Simulation summary

| Compound | Symmetry | System | expt. | Functional | Remark | Result |
|---|---|---|---|---|---|---|
| TaNbN2 | P-62m | (10-10)-oriented surface, t_film = 10.3 Å | - | HSE12 | doubtful: it includes the strain energy of another functional's geometry | γ_surf 3.62 J m⁻² |
| Na2NiSe2 | Cmc2_1 | - | - | r2SCAN meta-GGA | - | bulk modulus B0 39 GPa |
| Ag2CrBr6 | R-3 | - | - | r2SCAN+rVV10 | - | V/N 26.3 Å³/atom |
| Ni2PtF8 | C2/m | (110)-oriented surface, t_film = 10.8 Å | - | DFT (PBEsol) | not the ground state | calculated Eg 0.57 eV |
| In4Ga3Te6Se | P-1 | - | - | r2SCAN meta-GGA | - | enthalpy of formation -0.33 eV atom⁻¹ |
| LaZn4 | Cmcm | neutral missing La atom (v_La), 30-atom host supercell | - | r2SCAN+SOC | - | density of states N(E) averaged over approximately EF ± 0.4 eV 0.566 states/eV per atom |
| PtNi6AgAl8 | Cmmm | neutral antisite Ni on the Al sublattice (Ni_Al) (8-fold site), 32-atom host supercell | - | r2SCAN meta-GGA | - | density of states N(E) averaged over approximately EF ± 0.4 eV 0.429 states/eV per atom |
| Pd2Ge | I4/mmm | neutral antisite Pd on the Ge sublattice (Pd_Ge), 24-atom host supercell | - | DFT (PBEsol) | - | density of states N(E) averaged over approximately EF ± 0.4 eV 0.373 states/eV per atom |
| Tl5Se2I | I4/mcm | - | - | HSE06 hybrid DFT | - | calculated largest spacing between adjacent energy levels near the Fermi level 1.172 eV; calculated energy gap between occupied and unoccupied states 1.172 eV |
| In2GaAs2Sb | I-4m2 | (100)-oriented surface, t_film = 8.6 Å | - | DFT (PBEsol) | - | calculated lowest direct bandgap 0.521 eV |
| Sr3IrN3 | P63/m | neutral O interstitial, 28-atom cell | - | DFT (PBEsol) | - | density of states N(E) averaged over approximately EF ± 0.4 eV 0.579 states/eV per atom |
| HfZr2SnSe8 | P-3m1 | Nb substituting for Hf, 1 in 4 | - | r2SCAN+D3(BJ) | doubtful | ΔE_sub 2.20 eV |
| MgLa2CoC | P4/mmm | Fe on the Co site (Fe_Co), 1 of 6 replaced | - | r2SCAN meta-GGA | - | length of lattice vector a 5.474 Å; unit-cell parameter c 3.659 Å; mean dopant–neighbour distance over the 2 closest atoms 1.827 Å; relative change in mean atomic volume -0.015 % |
| Mg2Ag3In | P-3m1 | (10-10)-oriented surface, t_film = 4.1 Å | - | vdW-DF-cx | - | work function Φ 3.35 eV |
| CdZn2STe2 | P3m1 | (11-20)-oriented surface, t_film = 6.4 Å | - | HSE12 | - | calculated lowest direct bandgap 2.846 eV |
| YMnGe | P4/nmm | (001) surface, 14.3 Å film | - | r2SCAN meta-GGA | doubtful | work function Φ 2.63 eV |
| NaGeSbTe3 | Cm | - | - | DFT (PBEsol) | - | V/N 29.1 Å³/atom |
| SrPtAl2Si | I4mm | (100)-oriented surface, t_film = 10.5 Å | - | r2SCAN meta-GGA | - | work function Φ 3.89 eV |
| Zr4GaSi | P4/mcc | (101) surface, 8.3 Å film | - | r2SCAN+SOC | doubtful: it includes the strain energy of another functional's geometry | γ_surf 1.94 J m⁻² |
| Sr2MgZn | P4/mmm | (110)-oriented surface, t_film = 8.2 Å | - | rev-vdW-DF2 | - | work function Φ 2.75 eV |
| Sc4Pd2AgGa | R-3m | neutral antisite Sc on the Pd sublattice (Sc_Pd), 32-atom host supercell | - | DFT (PBEsol) | - | density of states N(E) averaged over approximately EF ± 0.4 eV 0.878 states/eV per atom |
| Sc2BiTe | R-3m | - | - | HSE06 hybrid DFT | doubtful: it includes the strain energy of another functional's geometry | enthalpy of formation -1.06 eV atom⁻¹ |
| tetragonal GeO2 | - | - | band gap 4.68 eV (rutile, 10 K, optical absorption) | BEEF-vdW | - | calculated largest spacing between adjacent energy levels near the Fermi level 1.941 eV; calculated energy gap between occupied and unoccupied states 1.941 eV |
| K2SrNiN6O12 | Fm-3 | neutral antisite Sr on the K sublattice (Sr_K), 44-atom host supercell | - | r2SCAN meta-GGA | - | calculated largest spacing between adjacent energy levels near the Fermi level 1.451 eV; calculated energy gap between occupied and unoccupied states 0.000 eV |
| Sc8Ta | I4/mmm | neutral missing Sc atom (v_Sc) (next to 11 Sc and 1 Ta), 27-atom host supercell | - | rev-vdW-DF2 | - | density of states N(E) averaged over approximately EF ± 0.4 eV 1.570 states/eV per atom |
| RbCuC2 | P42/mmc | N substituting for C, 1 in 16 | - | HSE06 hybrid DFT | doubtful: it includes the strain energy of another functional's geometry | ΔE_sub -0.37 eV |
| Cu2HgSnS4 | I-42m | Mg substituting for Cu, 1 in 8 | - | DFT (PBEsol) | - | ΔE_sub -1.37 eV |
| CaHgSn | - | film, in (10-10) orientation,, ~8 Å thick, outermost Hg replaced by Ag | - | HISS+SOC | - | density of states N(E) averaged over approximately EF ± 0.2 eV 0.354 states/eV per atom |
| SrCu2O2 | I4_1/amd | Ir on the Sr site (Ir_Sr), x_Ir = 10% | - | DFT (PBEsol) | doubtful: the result may have an error that comes from the set-up or the analysis | largest local spin magnetic moment μ_spin 0.995 μ_B |
| Cu2SnP2 | P-3m1 | (10-11)-oriented surface, t_film = 11.8 Å | - | DFT (PBEsol) | - | density of states N(E) averaged over approximately EF ± 0.2 eV 0.427 states/eV per atom |
| PdF3 | P321 | (10-10)-oriented surface, t_film = 15.6 Å | - | HSE06 hybrid DFT | - | calculated Eg 0.00 eV |
| La2GeBr2 | P-3m1 | - | - | HSE06+D3(BJ) | - | calculated largest spacing between adjacent energy levels near the Fermi level 0.600 eV; calculated energy gap between occupied and unoccupied states 0.600 eV |